Computed values

r2SCAN run on Li5Mn3O8 [P1, #1] finished: total magnetic moment per atom = 0.00 μB per atom
r²SCAN+rVV10 run on Ca2BC2N2(CN) [P1, #1] finished: total magnetic moment per atom = 0.00 μB per atom
BEEF-vdW run on NaFeO2 [Ima2] finished: total magnetic moment per atom = 0.00 μB per atom [experiment: NaFeO2 (R-3m): saturation moment per atom = 1.25 μB (in a saturating field, pulsed-field magnetization to 25 T)]
r2SCAN run on ThMnCoSn2 [I4/mmm, #139] (remark: the magnetic order is undecided) finished: total magnetic moment per atom = 0.00 μB per atom
r²SCAN+rVV10 run on α-magnesium dichloride finished: total magnetic moment per atom = 0.00 μB per atom
PBE run on Li3Ca4Zn5 [P-6m2, #187] finished: total magnetic moment per atom = 0.00 μB per atom
r²SCAN+U run on RuVO4 [I41md, #109] finished: total magnetic moment per atom = 0.18 μB per atom
r²SCAN+U run on FeCrF6 [Fm-3m, #225] finished: total magnetic moment per atom = 0.25 μB per atom
r2SCAN run on Mg3NiN [Pm-3m, #221] finished: total magnetic moment per atom = 0.00 μB per atom
r²SCAN+U run on Cr3Th2O13 [R32, #155] finished: total magnetic moment per atom = 0.00 μB per atom
HSE06 run on VMoO5 (vanadyl molybdate) [P4/nmm, #129] finished: total magnetic moment per atom = 0.00 μB per atom
r2SCAN run on ordered Cd0.25Zn0.75S [P-43m, #215] finished: total magnetic moment per atom = 0.00 μB per atom
r2SCAN run on BaHgGe [P63/mmc, #194] finished: total magnetic moment per atom = 0.00 μB per atom
PBE run on CaLaB8 [Cmmm, #65] finished: total magnetic moment per atom = 0.00 μB per atom
PBE run on Li2Ce2Cu8Al7 [C2/m, #12] finished: total magnetic moment per atom = 0.00 μB per atom
r2SCAN run on NaNi2FeO6 [P-1] finished: total magnetic moment per atom = 0.00 μB per atom